First-principles data

We ran SevenNet-l3i5+D3(BJ) (machine-learned potential) on ordered ZnSn0.25Ge0.25Si0.5N2 (space group P1) (-1% uniaxial strain along [100]) and found that its atomic volume is 11.4 Å3/atom.
We ran GFN1-xTB (tight binding) on PbSi4CGe4 (space group R3m) and found that its atomic volume is 21.7 Å3/atom.
We ran PBE+D3(BJ)-ATM on WC-type NbN and found that its atomic volume is 10.7 Å3/atom. When NbN (P-6m2) is measured, the volume is 10.44 Å³/atom (diffraction).
We ran PET-OMat-S (machine-learned potential) on ordered Si0.5Ge2.5P4 (space group Pm) and found that its atomic volume is 23.3 Å3/atom.
We ran LDA on lithium bismuth chloride (Li2BiCl5) (space group I4/m) and found that its atomic volume is 22.7 Å3/atom.
We ran rev-vdW-DF2 on arsenolite (As2O3) and found that its atomic volume is 16.3 Å3/atom. Measurements on it find a volume of 16.97 Å³/atom (295 K, diffraction).
When Pb2ZnS2Se (space group P3m1) is calculated with PBE+U, the atomic volume is 24.4 Å3/atom.
We ran SevenNet-l3i5 (machine-learned potential) on molybdenum chromium oxide (MoCrO4) (space group Cmmm) (remark: doubtful: it relaxed to a cell whose proportions differ from the given one's by over 8%) and found that its atomic volume is 11.1 Å3/atom.
When Au6BSi2 (space group P-62m) is calculated with PBE, the atomic volume is 17.2 Å3/atom.
We ran r²SCAN on europium lanthanum gallium oxide (Eu3La3Ga2O10) (space group Fmm2) and found that its atomic volume is 14.4 Å3/atom.
We ran PBE on beryllium lanthanum phosphide (Be3La2P4) (space group P-6m2) and found that its atomic volume is 22.4 Å3/atom.
When PtCu4 intermetallic (space group Immm) (+1.6% biaxial strain in the (001) plane) is calculated with EAM (force field) (remark: doubtful: it relaxed to a cell whose proportions differ from the given one's by over 8%), the atomic volume is 12.1 Å3/atom.